formula & space group & system & expt. & method & remark & result \\
\hline
Ba$_4$N$_2$FCl & #166 & - & - & DFT-LDA & - & volume 23.6 Å³ per atom \\
HfSe & #187 & - & - & DFT-LDA & - & energy of formation -1.34 eV per atom \\
Mg2PtAg & P4/mmm & - & - & DFT (PBEsol) & - & volume 16.6 Å³ per atom \\
Cs2LiAlCl6 & Fm-3m & - & - & rSCAN & - & calculated band gap 4.63 eV \\
Pb$_4$STe$_3$ & #166 & - & - & hybrid DFT (HSE06) & - & calculated smallest direct gap 1.083 eV \\
Cs$_2$ZnCl$_3$F$_2$ & #38 & - & - & hybrid DFT (HSE06) & - & energy of formation -1.76 eV per atom \\
InGeCrF6 & P3 & +0.75% uniaxial strain along [11-20] & - & TASK & - & largest spin moment on one atom 3.059 μB \\
BaAgAuGa$_2$ & #44 & - & - & DFT (r2SCAN) & - & resistivity at 300 K 30.8 μΩ cm \\
t-lanthanum vanadate & - & +3% uniaxial strain along [001], other dimensions held & - & DFT (PBEsol) & - & energy relative to the unstrained cell 10.89 meV/atom; uniaxial stress, positive in tension 7.764 GPa \\
Si & Ia-3 & - & volume = 18.26 Å³/atom (diffraction) & MACE-MPA-0 (machine-learned potential) & - & volume 18.4 Å³ per atom \\
Sn$_5$Ge$_3$Si$_2$ & #8 & - & - & r²SCAN+SOC & doubtful: it includes the strain energy of another functional's geometry & energy of formation 0.08 eV per atom \\
TiPdRhGa & I-4m2 & - & - & DFT-LDA & - & density of states within about 0.2 eV of the Fermi level 0.577 states/eV per atom; mean Fermi velocity 2.110 10⁵ m/s \\
Zr$_2$FeRh & #123 & - & - & MACE-MPA-0 (machine-learned potential) & - & shear modulus (Hill average) 42.86 GPa; Young's modulus (Hill average) 116.7 GPa; elastic constant C11 216.7 GPa; elastic constant C12 103.2 GPa; elastic constant C13 105.7 GPa; elastic constant C33 202.7 GPa \\
LaGaOS2 & Pca21 & - & - & DFT (r2SCAN) & - & energy of formation -2.19 eV per atom \\
ScGaAl2N4 & Cm & -3% uniaxial strain along [001], other dimensions held & - & AM05 & - & calculated band gap 3.30 eV \\
K$_2$CdSiTe$_4$ & #121 & - & - & DFT (r2SCAN) & - & lowest optical phonon at the zone centre (negative if imaginary) 45.34 cm⁻¹; mean electronic relative permittivity 6.024; long-wavelength refractive index (mean over directions) 2.454 \\
In$_3$GaS$_4$Te$_2$ & #8 & - & - & HISS & - & calculated smallest direct gap 0.831 eV \\
Y3Ag2Ga & P4/mmm & - & - & DFT (PBEsol) & - & lowest optical phonon at the zone centre (negative if imaginary) 67.57 cm⁻¹ \\
Ti$_3$VW$_2$Rh$_3$Ga$_3$ & #44 & - & - & DFT (PBEsol) & not the ground state & bulk modulus 194 GPa \\
NaLi$_2$YP$_2$ & #164 & - & - & TASK & - & mean electron mass 0.48 electron masses \\
ZrSnPtSe$_6$ & #8 & - & - & r²SCAN+D3(BJ) & without LO-TO splitting & top optical phonon 268 cm⁻¹ \\
AuFeO$_2$ & #166 & - & - & hybrid DFT (HSE06) & - & largest spin moment on one atom 4.178 μB \\
MgNiPd$_2$ & #123 & - & - & DFT (PBEsol) & - & elastic constant C44 98.35 GPa; Poisson's ratio (Hill average) 0.358; longitudinal speed of sound in a polycrystal 4.916 km/s; transverse speed of sound in a polycrystal 2.313 km/s; elastic Debye temperature 323.8 K \\
AgTlSe & Pnma & - & - & DFT (r2SCAN) & - & shear modulus (Hill average) 13.10 GPa; Young's modulus (Hill average) 35.84 GPa; Poisson's ratio (Hill average) 0.368; longitudinal speed of sound in a polycrystal 2.679 km/s; transverse speed of sound in a polycrystal 1.224 km/s \\
AgAlS2 & Pna21 & at 4 GPa & AgAlS2 (chalcopyrite, I-42d) at ambient pressure: density = 3.94 g/cm³ & DFT (r2SCAN) & - & lattice constant a 6.438 Å; lattice constant b 7.875 Å; lattice constant c 6.384 Å; density 4.083 g/cm³; mean distance to the nearest neighbour 2.288 Å; shortest distance from S to its first shell of neighbours 2.222 Å \\
Ta2Ti & I4/mmm & - & - & DFT-LDA & - & volume 16.7 Å³ per atom \\
LaPtZn$_2$ & #160 & - & - & DFT (PBEsol) & - & resistivity at 300 K 39.0 μΩ cm \\
Hf$_4$Sb$_3$AsBi$_4$ & #107 & - & - & DFT (r2SCAN) & - & density of states within about 0.4 eV of the Fermi level 0.271 states/eV per atom; highest zone-centre vibration of the computed cell 169.6 cm⁻¹; energy of mixing from HfAsBi and HfSbBi in the P4/nmm structure 20.95 meV/atom \\
RhCo$_5$ & #123 & - & - & DFT (PBEsol) & - & energy of formation 0.06 eV per atom \\
Sr2YAgS4 & P2/m & - & - & SevenNet-l3i5 (machine-learned potential) & - & energy of formation -1.69 eV per atom \\
ZrMo$_2$VSi$_4$ & #25 & - & - & PET-MAD-S 1.6 (machine-learned potential) & - & volume 15.1 Å³ per atom \\
InGa$_5$P$_5$As & #156 & - & - & DFT (r2SCAN) & - & energy of formation -0.47 eV per atom \\